Calculated properties

compound & symmetry & case & functional & remark & result & experiment \\
\hline
GaAlNSb & Cc & - & evGW0@r2SCAN & - & calculated minimum direct band gap 1.567 eV & - \\
half-Heusler TiIrSb & F-43m & -2.4% uniaxial strain along [110] & HSE06 & - & calculated minimum direct band gap 2.430 eV & unstrained TiIrSb (F-43m): smallest direct gap = 2.4 eV (powder, diffuse reflectance) \\
TlPF6 & R-3m & +1.6% biaxial strain in the (0001) plane, other dimensions held & HSE06 & - & calculated minimum direct band gap 7.470 eV & - \\
Mg2SeTe & I-42d & -2.4% biaxial strain in the (001) plane & PBE0-1/3+SOC & - & calculated minimum direct band gap 4.316 eV & - \\
CsNaH4N2 & Pm & - & HSE12 & - & calculated minimum direct band gap 3.196 eV & - \\
HgGa$_4$P$_4$S & R3m, #160 & - & r2SCAN & - & calculated minimum direct band gap 1.619 eV & - \\
Ag$_3$CuCl$_4$ & I$\bar{4}$2m, #121 & biaxially strained by +2.4% in the (100) plane & DD-r2SCANH & - & calculated minimum direct band gap 3.081 eV & - \\
chalcopyrite magnesium silicon nitride & - & under uniaxial strain of +4.5% in the [110] direction, other dimensions fixed & HSE06 & - & calculated minimum direct band gap 4.946 eV & MgSiN2 (Pna21): smallest direct gap = 6.35 eV (film, optical transmittance) \\
ordered WSe$_{1.5}$Te$_{0.5}$ & P3m1, #156 & biaxially strained by -1.5% in the (0001) plane & LDA & - & calculated minimum direct band gap 1.308 eV & - \\
strontium magnesium lead telluride (Sr2MgPbTe4) & P2/m & - & HSE06 & - & calculated minimum direct band gap 2.596 eV & - \\
MgGa$_4$O$_7$ & C2/c, #15 & at 6 gigapascals & HSE06 & - & calculated minimum direct band gap 4.727 eV & - \\
In$_5$NP$_4$ & Imm2, #44 & - & B3LYP & - & calculated minimum direct band gap 0.677 eV & - \\
ScInW$_2$O$_8$ & P$\bar{3}$m1, #164 & at 6 gigapascals & r2SCAN & - & calculated minimum direct band gap 2.671 eV & - \\
Cu$_2$GeS$_3$ (copper germanium sulfide) & Imm2, #44 & -0.75% uniaxial deformation along [010] & HSE06 & doubtful & calculated minimum direct band gap 0.750 eV & unstrained Cu2GeS3 (Cc): band gap = 1.59 eV (exciton photoluminescence) \\
Pb$_3$SnTe$_4$ & R$\bar{3}$m, #166 & - & PBEsol & - & calculated minimum direct band gap 0.435 eV & - \\
Si4GeSn3 & Cm & -2% uniaxial strain along [100] & HSE06 & - & calculated minimum direct band gap 0.329 eV & - \\
AgMn$_2$InTe$_4$ & I$\bar{4}$2m, #121 & +1.5% biaxial (001) strain at constant perpendicular cell length & PBEsol+U & - & calculated minimum direct band gap 1.069 eV & - \\
Sc2CuAgSe4 & Cm & at 6 GPa & HSE06 & - & calculated minimum direct band gap 1.611 eV & - \\
GaAl$_2$N$_3$ & I4/mmm, #139 & biaxially strained by +0.8% in the (001) plane & r2SCAN & - & calculated minimum direct band gap 4.048 eV & GaAl2N3 (alloy, P63mc): band gap = 4.87 eV (film, optical transmittance and reflectance) \\
spinel ZnGa2O4 & Fd-3m & +3% uniaxial strain along [110], other dimensions held & LDA & - & calculated minimum direct band gap 2.357 eV & - \\
YIn$_2$ScN$_4$ & Pm, #6 & - & M11 & - & calculated minimum direct band gap 7.192 eV & - \\
BaSrTe$_2$O$_8$ & R$\bar{3}$, #148 & - & HISS+SOC & - & calculated minimum direct band gap 5.677 eV; hole conductivity effective mass (directional harmonic mean) 3.039 mₑ; Voigt–Reuss–Hill shear modulus 12.07 GPa; VRH Young's modulus 32.76 GPa; elastic stiffness coefficient c$_{11}$ 60.37 GPa; elastic stiffness coefficient c$_{12}$ 40.14 GPa & - \\
Ag$_2$TiSeTe$_2$ & Cmc2$_1$, #36 & in the Ag$_2$SnSeTe$_2$ lattice & HSE06 & - & calculated minimum direct band gap 1.060 eV & - \\
M'-yttrium tantalate & P2/c, #13 & - & HSE06 & - & calculated minimum direct band gap 6.168 eV & YTaO4 (C2/c): band gap = 5.0 eV (transmittance) \\
Y$_2$BiSbS$_6$ & Pm, #6 & - & HSE06 & - & calculated minimum direct band gap 1.515 eV & - \\
BaLuO$_2$Cl & P4mm, #99 & in the BaLaO$_2$Cl lattice & HSE06 & - & calculated minimum direct band gap 4.682 eV & - \\
Y$_2$ScInN$_4$ & Pmmm, #47 & at 10 gigapascals & r2SCAN & - & calculated minimum direct band gap 1.134 eV & - \\
NaAg4Cl5 & I4/mmm & - & HSE06 & - & calculated minimum direct band gap 3.985 eV & - \\
Li$_2$HgSiSe$_2$Te$_2$ & Fmm2, #42 & shear strain of +1.2% between the [010] and [100] directions & LMBJ & - & calculated minimum direct band gap 1.219 eV & - \\
Na$_2$PbCdCl$_6$ & R3, #146 & - & HSE12 & - & calculated minimum direct band gap 5.153 eV & - \\
ordered Mg$_{0.75}$Cd$_{0.25}$O & Imm2, #44 & in the Mg$_3$ZnO$_4$ lattice & HSE06 & - & calculated minimum direct band gap 3.948 eV & - \\
KNa$_2$Au$_3$SbP & R3m, #160 & biaxially strained by +1.6% in the (0001) plane & PBEsol & - & calculated minimum direct band gap 0.494 eV & - \\